Calculated properties

[r2SCAN+rVV10] rhombohedral CdPb3S3Se (R3m): mean atomic volume = 32.1 Å3/atom
[r2SCAN-L] tetragonal Ir4Ga3Ge (P4/mmm): mean density of states in a window of roughly ±0.2 eV centred on EF = 0.309 states/eV per atom
[PET-OMAD-S (machine-learned potential)] triclinic SnHfSiGeO7 (P1), -3.6% uniaxial strain along [001]: E_strained − E_unstrained = 4.863 meV per atom, uniaxial stress σ (positive in tension) = -3.231 GPa
[HSE06] monoclinic GeSiCSn (Cc), at 10 GPa: mean atomic volume = 16.4 Å3/atom
[r2SCAN] triclinic Ag2HgBr2I2 (P1), -0.75% biaxial strain in the (010) plane: unit-cell parameter a = 6.011 angstrom, b-axis lattice constant = 6.430 angstrom, cell parameter along the c axis = 7.595 angstrom, mass per unit volume = 5.631 g/cm³, average nearest-neighbour interatomic distance = 2.723 angstrom, shortest Ag–neighbor distance in the first coordination shell = 2.694 angstrom
[PBEsol] cubic Li3Cu (Fm-3m): enthalpy of formation = 0.05 eV/atom
[r2SCAN] cubic AuMgCuZn (F-43m): enthalpy of formation = -0.22 eV/atom
[PET-MAD-S 1.6 (machine-learned potential)] cubic TiPtCu4 (F-43m): lowest zone-center optical phonon frequency (negative if imaginary) = 85.96 cm⁻¹
[LDA] Ti3Mo3RhCu (R3) (remark: doubtful: it includes the strain energy of another functional's geometry): enthalpy of formation = -0.20 eV/atom
[HSE03] tetragonal InAl2BN4 (P-42m), +2% biaxial strain in the (001) plane: calculated smallest valence-to-conduction band gap at the same k-point = 2.847 eV
[r2SCAN] A15 Mo3Sn (Pm-3n), -0.8% biaxial strain in the (110) plane: mean atomic volume = 16.4 Å3/atom
[PET-OMAD-S+D3(BJ) (machine-learned potential)] orthorhombic HRhS2 (Pmn21), -2% biaxial strain in the (010) plane (remark: without LO-TO splitting): highest optical phonon frequency at Γ = 2449 cm⁻¹
[r2SCAN] tetragonal W2Al (I4/mcm): unit-cell parameter a = 6.062 angstrom, cell parameter along the c axis = 4.984 angstrom, mass per unit volume = 14.31 g/cm³, average nearest-neighbour interatomic distance = 2.569 angstrom, average distance from Al to its 10 nearest neighbors = 2.584 angstrom
[GFN1-xTB (tight binding)] rock-salt indium nitride, +6.75% shear strain between [110] and [001] (remark: without LO-TO splitting): highest optical phonon frequency at Γ = 260 cm⁻¹ [expt.: InN (F-43m): highest zone-centre phonon 457 cm⁻¹ (film, Raman scattering)]
[BLYP] monoclinic BaSrZnTeO6 (Cm): mean atomic volume = 14.1 Å3/atom
[PET-OMat-S (machine-learned potential)] monoclinic NiAg3 (C2/m): maximum phonon frequency at Γ (simulation cell) = 216.4 cm⁻¹